DFT results

monoclinic GeSi5N8 (space group Pm), +1.5% axial strain in the [010] direction by mBJ -> calculated Eg 4.95 eV
cubic TiGe (space group F-43m), in the unit cell of SnGe by r2SCAN+rVV10 -> calculated Eg 0.53 eV
monoclinic TaSi3C2Ge2 (space group Pm), +1.6% axial strain in the [100] direction by PBE -> calculated Eg 0.00 eV
rhombohedral GeSi6C7 (space group R3m), +0.5% axial strain in the [11-20] direction by PBEsol -> calculated Eg 1.53 eV
orthorhombic Mn2FeCo (space group Pmm2), +2% axial strain in the [001] direction by PBE (remark: doubtful) -> calculated Eg 0.00 eV
tetragonal hafnia (HfO2) (space group P42/nmc) by PBE -> calculated Eg 4.73 eV [measured: HfO2 (monoclinic, P21/c): band gap 5.7 eV]
NbNiSi (space group F-43m), at 6 GPa by LDA -> calculated Eg 0.00 eV
monoclinic ZrTi3O8 (space group Cm), biaxially strained by +2.4% in the (100) plane, cell otherwise fixed by HSEsol -> calculated Eg 4.19 eV
B2NAs (space group P-6m2) by mBJ (remark: doubtful: the gap is so narrow that the bands may be crossed or inverted) -> calculated Eg 0.11 eV
zincblende indium(III) phosphide (space group F-43m), -2% axial strain in the [111] direction by GW (G₀W₀@PBE) -> calculated Eg 1.22 eV [measured: unstrained InP (F-43m): band gap 1.35 eV (300 K)]
tetragonal In2O2Te (space group I4/mmm) by LDA -> calculated Eg 0.00 eV
hexagonal Ga2TeSe (space group P-6m2), 4 GPa by GW (G₀W₀@PBE) (remark: doubtful: the step to a band edge, which was taken from another method's bands, may not hold here) -> calculated Eg 0.59 eV [measured: GaTe0.5Se0.5 (alloy, monoclinic, C2/m): band gap 1.8 eV (nanostructure, photoluminescence)]
cubic Mg3ZnO4 (space group Pm-3m) by GW (G₀W₀@PBE) -> calculated Eg 4.46 eV
tetragonal Cu15Al4 (space group P4/mmm), biaxially strained by +4.5% in the (001) plane, cell otherwise fixed by r²SCAN -> calculated Eg 0.00 eV
Ga2Si2O7 (space group Fd-3m), at 6 GPa by HSE06@PBE -> calculated Eg 3.45 eV
cubic perovskite strontium hafnate by WC -> calculated Eg 3.77 eV [measured: band gap 6.1 eV (cubic perovskite)]